Calculated properties

Crystal; Symmetry; Method; Heat of formation [eV atom⁻¹]; measured
Mn4OSe3; P-4m2; r2SCAN+rVV10; -1.13; -
Li2CaGe; #194; r2SCAN; -0.36; -
Pb2FeReO6; #74; r2SCAN+U; -1.55; -
Ti2NiAs; #160; PBE; -0.35; -
U3Ru2Si4; #189; r2SCAN; -0.53; -
Mg2Ni3GaH2; #123; r2SCAN; -0.23; -
CaBeC; #131; r2SCAN; -0.01; -
Ti3Mo3Ge2C; #189; r2SCAN; -0.45; -
MgV2H6; I4/mmm; r2SCAN; -0.26; -
SrPdO2; #63; r2SCAN; -1.79; -
(H3O)Cl·H2O; #4; r2SCAN+rVV10; -1.00; -
Pd3TeO6; #166; HSE06+D3; -0.54; -
wurtzite MnO; #186; r2SCAN+U; -1.97; MnO (Fm-3m): formation enthalpy = -385.2 kJ/mol (powder, tabulated thermochemical value)
NaTcO3; Pnma; PBE; -1.60; -
Hg2MnI6; #13; r2SCAN+U+rVV10; -0.48; -
Gd7O3N5; #160; PBE; -2.04; -
ordered PbMg0.5Cd0.5O3; #146; r2SCAN; -1.44; -
Mn2Au2Al; #139; r2SCAN; -0.31; -
Na2RhAs; #63; r2SCAN; -0.33; -
(SeS7)2(I2); P-1; r2SCAN+D4; 0.02; -
Cs3Mo2Br9; #164; r2SCAN+rVV10; -1.35; -
VTcF6; #225; r2SCAN+U; -2.71; -
K4PdSn4; P42/nmc; PBE; -0.30; -
CsBi2CuSe4; #36; PBE; -0.54; -
Ti2Fe3Sb2; R3m; r2SCAN+rVV10; -0.25; -
Hf3Ir2PdAl3; #189; r2SCAN; -0.95; -
ThAsN; #129; r2SCAN; -1.41; -
Na2O; Fm-3m; PBE; -1.20; formation enthalpy = -414.22 kJ/mol (298.15 K)
Cu(OH)F; #14; r2SCAN; -1.29; -
Li2AuBi; #194; r2SCAN; -0.43; -
AgBiF4; #141; r2SCAN; -2.12; -
URhGa5; P4/mmm; PBE; -0.44; -